GaAl7As8 (gallium aluminum arsenide) [Amm2] | r²SCAN | computed maximum gap around the Fermi energy 1.806 eV | computed HOMO-LUMO gap 1.806 eV
Li2ClBr [I-42d], sulfur dopant on a chlorine site, substituted fraction x = 1/8 | HSE | computed maximum gap around the Fermi energy 4.739 eV | computed HOMO-LUMO gap 0.000 eV | cell spin magnetic moment 1 μ_B | highest spin magnetic moment among all atomic sites 0.508 μ_B
Zn3SbI3 [Pm], neutral interstitial zinc, periodic cell with 28 atoms | HSE | computed maximum gap around the Fermi energy 2.074 eV | computed HOMO-LUMO gap 2.074 eV
In3SeF7, sheet | HISS | computed maximum gap around the Fermi energy 5.028 eV | computed HOMO-LUMO gap 5.028 eV
ScAgV2O7 [C2], W substituting for V, 1 in 6 | WC (remark: doubtful) | computed maximum gap around the Fermi energy 1.980 eV
BaV2O6 (barium vanadium oxide) [C2/m], neutral missing oxygen atom (site 2 of 3), periodic cell with 27 atoms | DD-r2SCANH (remark: doubtful) | computed maximum gap around the Fermi energy 2.889 eV
Zn3Ga2Se6 [R3], S substituting for Se (site 1 of 4), 1 in 18 | HSE | computed maximum gap around the Fermi energy 2.276 eV | computed HOMO-LUMO gap 2.276 eV
LaVO4 (lanthanum vanadium oxide) [P21/c], indium dopant on a vanadium site, In doping level: 25% | HSEsol | computed maximum gap around the Fermi energy 2.483 eV | computed HOMO-LUMO gap 2.483 eV | cell spin magnetic moment 2 μ_B | highest spin magnetic moment among all atomic sites 0.809 μ_B [experiment: LaVO4 (P21/c): optical gap = 3.4 eV (roughly, from a Tauc plot that assumes an indirect gap, at room temperature, by diffuse reflectance, on a polycrystal)]
K4H4Se2Mo5O23 [C2], nitrogen dopant on an oxygen site (site 1 of 24), substituted fraction x = 1/46 | HSE | computed maximum gap around the Fermi energy 3.837 eV | computed HOMO-LUMO gap 3.837 eV | cell spin magnetic moment 1 μ_B | highest spin magnetic moment among all atomic sites 0.322 μ_B
Li6Nb2O7 (lithium niobium oxide) [P-1], phosphorus dopant on an oxygen site (site 3 of 4), P doping level: 3.57% | HSE (remark: doubtful) | computed maximum gap around the Fermi energy 1.224 eV
triclinic WCuO4 | revM11 (remark: not the ground state; doubtful) | computed maximum gap around the Fermi energy 8.340 eV [experiment: band gap = 2.3 eV]
Ruddlesden-Popper TiSr2O4 [I4/mmm], molybdenum dopant on a titanium site, substituted fraction x = 1/5 | r2SCAN+rVV10 (remark: doubtful: the moment doesn't fit the electron count, so bands are partly filled on this k-mesh) | computed maximum gap around the Fermi energy 1.697 eV | computed HOMO-LUMO gap 0.000 eV [experiment: undoped TiSr2O4 (Ruddlesden-Popper n=1 layered perovskite, tetragonal, I4/mmm): band gap = 3.33 eV (powder, UV-Vis diffuse reflectance)]
Al3In5P2As6 [Cm] | HSE | computed maximum gap around the Fermi energy 1.306 eV | computed HOMO-LUMO gap 1.306 eV
CaCsCO3F [P-62m] | r²SCAN | computed maximum gap around the Fermi energy 5.178 eV | computed HOMO-LUMO gap 5.178 eV
NaAgTl2F6 [R3], O substituting for F (2-fold site), 1 in 18 | DD-PBE0 | computed maximum gap around the Fermi energy 3.960 eV | computed HOMO-LUMO gap 3.960 eV | cell spin magnetic moment 1 μ_B | highest spin magnetic moment among all atomic sites 0.542 μ_B
MgHgS2 (magnesium mercury sulfide) [I-42d] | DD-r2SCANH | computed maximum gap around the Fermi energy 2.742 eV | computed HOMO-LUMO gap 2.742 eV